DFT results

GGA-PBE run on Na₃PSe₄ in P4̄2₁c finished: ΔEf = -0.76 eV/atom
SevenNet-0 (machine-learned potential) run on PdPt3 in Pm-3m finished: ΔEf = -0.03 eV/atom
PET-OMAD-S+D3(BJ) (machine-learned potential) run on In2SSe2 in Cm finished: ΔEf = -0.53 eV/atom
PBEsol+D3 run on MgSn₃O₄ in Amm2, ultrathin sheet, 1 ML finished: ΔEf = -1.47 eV/atom
LAK run on In₃AlGa₂Zn₃O₁₂ in Cm (remark: doubtful: it includes the strain energy of another functional's geometry) finished: ΔEf = -2.16 eV/atom
GGA-PBE run on Ti₃S₄ in P6₃/m (remark: doubtful: it includes the strain energy of another functional's geometry) finished: ΔEf = -1.47 eV/atom
SevenNet-l3i5 (machine-learned potential) run on YGa3O6 in R3 finished: ΔEf = -2.20 eV/atom
PET-MAD-S 1.6 (machine-learned potential) run on ScInAl₆N₈ in Cm finished: ΔEf = -1.41 eV/atom
GGA-PBEsol run on γ′-Ni₃Al finished: ΔEf = -0.44 eV/atom; vs observed: formation enthalpy -37.6 kcal/mol (Cu3Au type)
GGA-PBEsol run on CsK₃Se₅S in P1 finished: ΔEf = -0.81 eV/atom
GGA-PBEsol run on NaGaF₄ in Cmcm finished: ΔEf = -2.72 eV/atom
MS2 run on Sr₄Nb₂TiPbO₁₂ in P4/mmm (remark: doubtful: it includes the strain energy of another functional's geometry) finished: ΔEf = -2.79 eV/atom
r2SCAN+D3(BJ) run on Sb2S3 in C2/m finished: ΔEf = -0.33 eV/atom; vs observed: Sb2S3 (Pnma): formation enthalpy -35.7 kcal/mol (291 K)
r2SCAN+rVV10 run on Ni2Cu5 in C2/m (remark: doubtful: it includes the strain energy of another functional's geometry) finished: ΔEf = 0.03 eV/atom
r²SCAN run on β-Si3N4 in P63/m (remark: doubtful: it includes the strain energy of another functional's geometry) finished: ΔEf = -1.33 eV/atom; vs observed: formation enthalpy -828 kJ/mol (powder, 298.15 K, fluorine combustion calorimetry)
MS2 run on ordered Ga₀.₅Al₀.₅Te in P3m1 (remark: doubtful: it includes the strain energy of another functional's geometry) finished: ΔEf = -0.39 eV/atom